Computed values

| formula | space group | case | theory | remark | result | experiment |
|---|---|---|---|---|---|---|
| Nb2Na2O3Se3 | No. 146 | keeping the Na2Nb2O3S3 lattice | DFT-PBE | - | hole eff. mass (directional harmonic avg.) 0.515 m0 | - |
| rutile tin dioxide | No. 136 | - | DFT-PBE | - | C33 374.7 GPa; C44 84.37 GPa; polycrystalline Poisson's ratio ν (Hill average) 0.289; polycrystalline P-wave velocity 6.546 km/s; transverse sound velocity v_t of the polycrystalline aggregate 3.564 km/s; Debye temperature Θ_D from the average sound velocity 508.5 K | C33 449.6 GPa (cassiterite (rutile structure), 298 K), C44 103 GPa (single crystal, ultrasonic pulse superposition), Poisson's ratio 0.294 (rutile, 298 K, Hill average from single-crystal constants, ultrasonic pulse), longitudinal speed of sound 7.046 km/s (single crystal, Voigt-Reuss-Hill average of ultrasonic elastic constants), transverse speed of sound 3.81 km/s, Debye temperature 570 K |
| Ga2PAs | Pmn21 | +1% biaxial strain in the (001) plane | MACE-MPA-0 (machine-learned potential) | - | average volume per atom 22.4 Å^3/atom | - |
| Al2Sc4YN7 | No. 107 | - | DFT-PBE | - | E_f -1.52 eV atom⁻¹ | - |
| B1 sodium iodide | - | - | DFT-PBE | - | average high-frequency dielectric constant 3.324; n_∞ (orientational average) 1.823; n_e − n_o 0.000 | electronic permittivity 3.08, refractive index 1.77 (single crystal, Tl-activated scintillator) |
| LuSe | P63mc | - | DFT (LDA) | - | total DOS at the Fermi energy 1.416 states/eV per atom; average Fermi velocity 2.550 10⁵ m/s; total energy with respect to the NaCl-type structure 577.0 meV per atom | - |
| AlInPAs | No. 156 | -2.4% (0001) biaxial strain, out-of-plane dimension fixed | revPBE+D3(BJ) | - | lowest ω_opt(Γ) (< 0 if imaginary) 54.70 cm⁻¹ | - |
| NbHf3O8 | P2/m | +1% uniaxial strain along [010] | DFT-PBE | - | average volume per atom 12.6 Å^3/atom | - |
| Sn2HgCdPbS5 | No. 107 | - | DFT-PBE | - | computed band gap 0.00 eV | - |
| h-boron nitride | No. 194 | - | DFT (LDA) | - | computed minimum vertical band gap 3.481 eV | BN (hexagonal layered, P63/mmc): smallest direct gap 6.36 eV (film, 300 K, photocurrent excitation spectroscopy) |
| HfGeSi4P8 | No. 82 | - | MACE-MPA-0 (machine-learned potential) | - | E_f -0.10 eV atom⁻¹ | - |
| BaB2ZrO6 | No. 148 | under biaxial strain of +2% in the (0001) plane | DFT-PBEsol | - | effective mass of electrons 1.02 m0 | - |
| GeSiN2O | No. 8 | under uniaxial strain of +3% in the [010] direction | DFT-PBE | doubtful | E_strain 7.652 meV per atom | - |
| BiSbSeTe2 | - | sheet, biaxial in-plane strain ε = -1% | WC | - | valence band maximum below the vacuum level 4.39 eV | - |
| Ge3N4 | I-43d | - | PET-OMat-S+D3(BJ) (machine-learned potential) | - | average volume per atom 11.4 Å^3/atom | - |
| SnGeSi2O8 | No. 156 | - | DFT-PBEsol | - | E_f -2.02 eV atom⁻¹ | - |
| L12 SnPt3 | - | - | DFT-PBE | - | theoretical density 17.46 g/cc; average nearest-neighbour interatomic distance 2.871 Å; cell parameter a 4.060 Å; average Sn-site bond length (12 nearest neighbors) 2.871 Å | a = 3.998 Å (Cu3Au type (L1_2), from Sn-rich two-phase alloys, X-ray diffraction) |
| Ga3Cd5 | No. 47 | - | DFT-PBE | - | E_f 0.04 eV atom⁻¹ | - |
| Sn2Al2MnPr | No. 63 | - | DFT-PBE | - | average volume per atom 22.0 Å^3/atom | - |
| A15 V3Ge | Pm-3n | - | MS2 | - | computed band gap 0.00 eV | band gap 0 eV (A15, a metal, no gap) |
| CdCsF2I | No. 47 | under biaxial strain of +1% in the (001) plane | DFT-PBE | - | hole eff. mass (directional harmonic avg.) 0.753 m0; E_strain 0.843 meV per atom; average in-plane stress (tensile positive) 0.593 GPa | - |
| VS2 (vanadium disulfide) | - | sheet | DFT (LDA) | - | computed band gap 0.00 eV | - |
| Al3InN4 | No. 8 | under uniaxial strain of +3% in the [010] direction | DFT-PBEsol | - | hole eff. mass (directional harmonic avg.) 1.082 m0; E_strain 7.947 meV per atom; axial stress under uniaxial loading (tensile positive) 7.292 GPa | - |
| In8As5Sb3 | No. 6 | - | DFT-PBE | - | shortest center-to-vertex distance in the In coordination polyhedron 2.663 Å; maximum distance from In to its first-shell neighbors 2.878 Å | - |
| Si2N2O | Cmc21 | +1% uniaxial strain along [100] | HSE06@PBE | - | computed band gap 6.31 eV | - |
| Mo2Se3Te | P3m1 | - | PBE+D3(BJ) | doubtful | average high-frequency dielectric constant 15.60; n_∞ (orientational average) 3.950 | - |
| monoclinic zirconium dioxide | - | - | DFT-r2SCAN | - | E_f -3.80 eV atom⁻¹ | formation enthalpy -258.5 kcal/mol (monoclinic, 298 K) |
| Si5C3Ge2 | No. 160 | - | GFN1-xTB (tight binding) | - | electronic density of states near the Fermi level (within about 0.2 eV) 0.330 states/eV per atom | - |
| TiN (titanium nitride) | - | keeping the HfN lattice | DFT-PBE | - | electronic density of states near the Fermi level (within about 0.2 eV) 0.566 states/eV per atom; average Fermi velocity 5.607 10⁵ m/s; G_Hill 98.83 GPa; modulus of elasticity (Hill average) 229.3 GPa; C11 199.6 GPa; C12 68.74 GPa | unstrained TiN (Fm-3m): shear modulus 173 GPa (Brillouin scattering), Young's modulus 450 GPa (298 K); unstrained TiN (cubic, Fm-3m): C11 631 GPa, C12 165 GPa |
| Ge3Si | No. 115 | under biaxial strain of -3% in the (100) plane | GFN1-xTB (tight binding) | - | average volume per atom 22.9 Å^3/atom | - |
| Pt3Sn2S2Se8 | No. 164 | - | PBE+D3(BJ) | - | electronic density of states near the Fermi level (within about 0.4 eV) 0.201 states/eV per atom | - |
| NiK2O2 | No. 139 | - | DFT-PBEsol | - | computed band gap 0.68 eV | - |